DFT results

| formula | space group | system | method | result | experimental value |
|---|---|---|---|---|---|
| TaNbC2 | Fd-3m | - | MACE-MPA-0 (machine-learned potential) | ΔHf -0.59 eV atom⁻¹ | - |
| Al7PAs6 | R3m, No. 160 | using the Ga7PAs6 cell parameters | DFT-PBE | nearest-neighbor distance averaged over all atoms 2.464 Å; average of the 4 shortest interatomic distances from the Al site 2.473 Å | - |
| MgY | P-6m2 | - | RPBE | near-Fermi-level density of states (DOS, window half-width ≈ 0.4 eV) 1.165 states/eV per atom; arithmetic mean of the Voigt and Reuss shear moduli 14.32 GPa; VRH-averaged elastic modulus E 37.42 GPa; relative energy E_rel vs. the CsCl-type polymorph 150.1 meV atom⁻¹; Poisson's ratio (Hill) 0.307; longitudinal sound speed in the polycrystalline material 4.027 km/s | MgY (Pm-3m): shear modulus 26.8 GPa (Voigt average from measured stiffnesses) |
| cubic K2SiF6 | Fm-3m | - | DFT (LDA) | mean atomic volume 12.8 Å³ per atom | volume 14.99 Å³/atom (diffraction) |
| TaNi3Cu3Ga | Pmmm, No. 47 | - | PET-OMat-S (machine-learned potential) | mean atomic volume 12.5 Å³ per atom | - |
| Mg2GeSiN4 | Pc, No. 7 | - | PET-OMat-S (machine-learned potential) | ΔHf -0.93 eV atom⁻¹ | - |
| Si3Sn | Fm-3m, No. 225 | - | PW91 | near-Fermi-level density of states (DOS, window half-width ≈ 0.2 eV) 0.545 states/eV per atom; average electron speed at the Fermi level 12.47 10⁵ m/s | - |
| CdCoS2 | R3m, No. 160 | - | optB88-vdW | ΔHf -0.42 eV atom⁻¹ | - |
| W7Cr | C2/m, No. 12 | - | GFN1-xTB (tight binding) | bulk elastic modulus 280 GPa | - |
| InAlN2 | Pna2_1, No. 33 | - | DFT-r2SCAN | density ρ 5.538 g/cc; nearest-neighbor distance averaged over all atoms 1.954 Å; a-axis length 5.715 Å; cell parameter along the b axis 6.647 Å; cell parameter along the c axis 5.361 Å; minimum In–neighbor distance d_min 2.152 Å | - |
| Co2GaAl | P4/mmm, No. 123 | - | PET-MAD-S 1.6 (machine-learned potential) | lowest optical-branch frequency at the BZ center (negative for an imaginary mode) 196.5 1/cm | - |
| MgAg2 | Fd-3m, No. 227 | - | PET-MAD-S 1.6 (machine-learned potential) | lowest optical-branch frequency at the BZ center (negative for an imaginary mode) -30.77 1/cm | - |